First-principles data

1. Ag5Al2Mg (space group Fmm2, no. 42): r2SCAN mean atomic volume 16.8 Å3/atom
2. Cr2MoO6 (space group P4_2/mnm, no. 136): r2SCAN+U mean atomic volume 10.3 Å3/atom
3. SnZr8 (space group I4/mmm, no. 139): r2SCAN mean atomic volume 22.9 Å3/atom
4. BiGaSn (space group I4mm, no. 107): r2SCAN+rVV10 mean atomic volume 25.3 Å3/atom
5. Se3Sn2Tl (space group Immm, no. 71): r2SCAN+rVV10 mean atomic volume 26.9 Å3/atom
6. Al2BaIn2 (space group I4/mmm, no. 139): r2SCAN mean atomic volume 26.7 Å3/atom
7. BNTh (space group Cmcm, no. 63): r2SCAN mean atomic volume 13.5 Å3/atom
8. AsTe3Zr3 (space group R3m, no. 160): r2SCAN+rVV10 mean atomic volume 26.0 Å3/atom
9. Cs2Te5 (space group Cmcm, no. 63): HSEsol mean atomic volume 41.0 Å3/atom
10. Bi2Sn3Se6 (space group R-3m): r2SCAN+rVV10 mean atomic volume 27.9 Å3/atom
11. AsCdSb (space group C2, no. 5): r2SCAN+rVV10 mean atomic volume 27.9 Å3/atom
12. Heusler Fe2SiV: r2SCAN mean atomic volume 11.2 Å3/atom [experiment: volume = 11.15 Å³/atom (diffraction)]
13. Cu2S3SeSnZn (space group Cm, no. 8): r2SCAN mean atomic volume 20.6 Å3/atom
14. As2CaCuY (space group P6_3mc, no. 186): r2SCAN mean atomic volume 21.9 Å3/atom
15. InLaO (space group P4/nmm, no. 129): r2SCAN mean atomic volume 24.8 Å3/atom
16. C-type promethium oxide: r2SCAN+rVV10 mean atomic volume 16.6 Å3/atom
17. vanadium sesquioxide (space group Ibca, no. 73): r2SCAN+U mean atomic volume 10.4 Å3/atom [experiment: V2O3 (R-3c): volume = 9.91 Å³/atom (diffraction)]
18. Sc4Se3Si (space group I4/mmm, no. 139): r2SCAN mean atomic volume 20.4 Å3/atom
19. fluorite-type CoSi2 (space group Fm-3m): r2SCAN mean atomic volume 12.5 Å3/atom [experiment: volume = 12.87 Å³/atom (diffraction)]
20. Co3Fe2Mn (space group P-3m1, no. 164): r2SCAN mean atomic volume 11.5 Å3/atom
21. Br6HfNi (space group R3, no. 146): r2SCAN+U mean atomic volume 30.3 Å3/atom
22. Na8Si7O18 (space group R-3m): r2SCAN mean atomic volume 11.1 Å3/atom
23. Se4SnSrZn (space group Ama2, no. 40): r2SCAN+rVV10 mean atomic volume 28.0 Å3/atom
24. In5S8Zn (space group F-43m, no. 216): r2SCAN mean atomic volume 22.7 Å3/atom